r²SCAN+rVV10 run on Al5N2P2As [R3m, #160] finished: density of states within about 0.2 eV of the Fermi level = 0.032 states/eV per atom
optB88-vdW run on alpha-tin(II) sulfide [Pnma, #62], -3.6% (010) biaxial strain, out-of-plane dimension fixed finished: calculated band gap = 0.8 eV; vs expt.: unstrained SnS (orthorhombic, Pnma): band gap = 1.1 eV (approximate)
SevenNet-l3i5 (machine-learned potential) run on Ca2IrZn6 [P-3m1, #164] finished: formation energy = -0.3 eV/atom
GGA-PBEsol run on LaMo2Sn2C [P4/mmm, #123] finished: volume = 19 Å³/atom
HSE run on SrCaIn4O8 [F-43m, #216], lattice fixed to that of SrCaSc4O8 finished: calculated smallest direct gap = 3.833 eV
GGA-PBEsol run on V2MoAu [P4/mmm] finished: bulk modulus = 214 GPa
rev-vdW-DF2 run on A15 Ta3Au [Pm-3n, #223] finished: volume = 18 Å³/atom; vs expt.: volume = 17.78 Å³/atom (diffraction)
HSE run on MgS (magnesium sulphide) [P4_2/mnm, #136], at 2 GPa finished: calculated band gap = 4.6 eV
HSE run on BaCaTe2 [P4/mmm, #123], lattice fixed to that of SrCaTe2 finished: calculated smallest direct gap = 2.057 eV
GGA-PBEsol run on SnGeSi2O8 [C2/m, #12] finished: lowest optical phonon at the zone centre (negative if imaginary) = 149.2 cm⁻¹, mean electronic relative permittivity = 4.034, mean lattice thermal conductivity at 300 K = 23.18 W/(m K), mean lattice thermal conductivity at 300 K with a single isotope of each element = 24.02 W/(m K), long-wavelength refractive index (mean over directions) = 2.009
r²SCAN run on Pb4CdTeSe4 [I4/m, #87] finished: mean electron effective mass = 0.21 m_e
GGA-PBEsol run on In2AlGaS4 [Cm, #8], (010) in-plane biaxial strain of +0.5% finished: volume = 23 Å³/atom
r²SCAN run on Mo2GaC [R3m, #160] (remark: doubtful) finished: resistivity times mean free path, ρλ (along c) = 22.03 10⁻¹⁶ Ω m²
HSEsol run on AgSbS [C2/m], at 1.5 GPa (remark: doubtful: this method may have relaxed the cell to another structure than the given one) finished: calculated band gap = 0.6 eV
BEEF-vdW run on SiBr2Cl [C2/m, #12], at 0.5 GPa finished: volume = 34 Å³/atom
GGA-PBEsol run on BeOsSn [I4mm] (remark: without LO-TO splitting) finished: highest zone-center phonon frequency = 446 cm-1